Formula  Space group  Case  Functional  Remark  Result  observed
orthorhombic Co4Ru2MoW  Amm2, #38  -  DFT-PBEsol  -  length of lattice vector a 4.139 Å; lattice constant b 5.182 Å; lattice parameter c 8.979 Å; mass density 12.38 g/cc; mean nearest-neighbor separation 2.519 Å; shortest bond length from Co to its first coordination sphere 2.508 Å  -
hexagonal close-packed technetium  -  under 10 GPa  DFT-PBEsol  -  length of lattice vector a 2.697 Å; lattice parameter c 4.310 Å; mass density 11.98 g/cc; mean nearest-neighbor separation 2.659 Å; shortest bond length from Tc to its first coordination sphere 2.659 Å; longest center-to-vertex distance in the Tc coordination polyhedron 2.697 Å  Tc (P63/mmc) at ambient pressure: density 11.46 g/cm³ (293 K, macroscopic); Tc (hcp, P63/mmc) at ambient pressure: a = 2.735, c = 4.388 Å (99Tc isotope)
orthorhombic Sn3Au6Gd3Si2  Pmmn, #59  -  PBE+U  -  length of lattice vector a 4.469 Å; lattice constant b 13.44 Å; lattice parameter c 9.991 Å  -
monoclinic Sn4Ge9Si3  Cm, #8  -  DFT-PBE  -  length of lattice vector a 28.35 Å; lattice constant b 4.178 Å; lattice parameter c 7.255 Å; mass density 4.845 g/cc; mean nearest-neighbor separation 2.513 Å; lattice angle β of the conventional cell 104.7 degrees  -
cubic perovskite strontium stannate  -  under 16 GPa  DFT-r2SCAN  -  length of lattice vector a 3.960 Å; mass density 6.799 g/cc; mean nearest-neighbor separation 2.144 Å; shortest bond length from Sn to its first coordination sphere 1.980 Å; longest center-to-vertex distance in the Sn coordination polyhedron 1.980 Å; ΔV/V -7.658 %  SrSnO3 (perovskite, Pnma) at ambient pressure: density 6.434 g/cm³ (from unit-cell volume)
trigonal S (sulphur)  P3221, #154  +3% [1-100] uniaxial strain  PBE+D3(BJ)  doubtful  length of lattice vector a 4.360 Å  -
rocksalt titanium monocarbide  -  under 2.5 GPa  DFT-r2SCAN  -  length of lattice vector a 4.319 Å; mass density 4.935 g/cc; mean nearest-neighbor separation 2.160 Å; shortest bond length from Ti to its first coordination sphere 2.160 Å; longest center-to-vertex distance in the Ti coordination polyhedron 2.160 Å; ΔV/V -0.937 %  TiC (Fm-3m) at ambient pressure: density 4.902 g/cm³ (pycnometer); TiC (rock-salt, Fm-3m) at ambient pressure: a = 4.3 Å
MgCoVO4  Pnma  -  PBE+U  -  length of lattice vector a 9.419 Å; lattice constant b 2.938 Å; lattice parameter c 10.29 Å  -
tetragonal HfGeO4 (hafnium germanate)  P-4m2, #115  -  DFT-PBE  -  length of lattice vector a 3.456 Å; lattice parameter c 5.493 Å; mass density 7.975 g/cc; mean nearest-neighbor separation 1.955 Å; shortest bond length from Ge to its first coordination sphere 1.928 Å; longest center-to-vertex distance in the Ge coordination polyhedron 1.928 Å  -
orthorhombic GaInAsSb  Pmm2, #25  (001) biaxial strain, ε = +1.5%  DFT-PBEsol  -  length of lattice vector a 4.351 Å; lattice constant b 4.391 Å; lattice parameter c 6.030 Å; mass density 5.495 g/cc; mean nearest-neighbor separation 2.597 Å; shortest bond length from As to its first coordination sphere 2.540 Å  -
half-Heusler NiYSb  -  -  DFT-r2SCAN  -  length of lattice vector a 6.332 Å; mass density 7.049 g/cc; mean nearest-neighbor separation 2.742 Å  a = 6.312 Å (diffraction)
tetragonal BiOCl  P4/nmm  -1% uniaxial strain along [001]  PBE+D3(BJ)  -  length of lattice vector a 3.915 Å; lattice parameter c 7.255 Å; mass density 7.779 g/cc; mean nearest-neighbor separation 2.576 Å; shortest bond length from O to its first coordination sphere 2.332 Å; longest center-to-vertex distance in the O coordination polyhedron 2.332 Å  unstrained BiOCl (P4/nmm): density 7.72 g/cm³ (288 K); unstrained BiOCl (tetragonal, P4/nmm): a = 3.883, c = 7.347 Å
orthorhombic PdS2 (palladium disulfide)  Pbca, #61  -1% [001] uniaxial strain  PBE+D3(BJ)  -  length of lattice vector a 5.531 Å; lattice constant b 5.593 Å; lattice parameter c 7.009 Å; mass density 5.225 g/cc; longest center-to-vertex distance in the S coordination polyhedron 2.348 Å  PdS2 (Pbca): a = 5.46, b = 5.541, c = 7.531 Å (powder, on the paper's own axes); unstrained PdS2 (Pbca): density 4.75 g/cm³
orthorhombic SnHfO4  Pmma, #51  (100) biaxial strain, ε = -1.5%  DFT-r2SCAN  -  length of lattice vector a 4.040 Å; lattice constant b 6.360 Å; lattice parameter c 9.306 Å; mass density 5.017 g/cc; mean nearest-neighbor separation 1.957 Å; shortest bond length from Sn to its first coordination sphere 1.907 Å  -
tetragonal NiCo3Fe4  P4/mmm, #123  -  DFT-PBE  -  length of lattice vector a 2.857 Å; lattice parameter c 11.28 Å; mass density 8.275 g/cc; mean nearest-neighbor separation 2.459 Å  -
monoclinic Cu3AgNi2  Pm, #6  -  DFT-PBEsol  -  length of lattice vector a 4.409 Å; lattice constant b 2.589 Å; lattice parameter c 6.257 Å; mass density 9.670 g/cc; mean nearest-neighbor separation 2.486 Å; lattice angle β of the conventional cell 91.05 degrees  -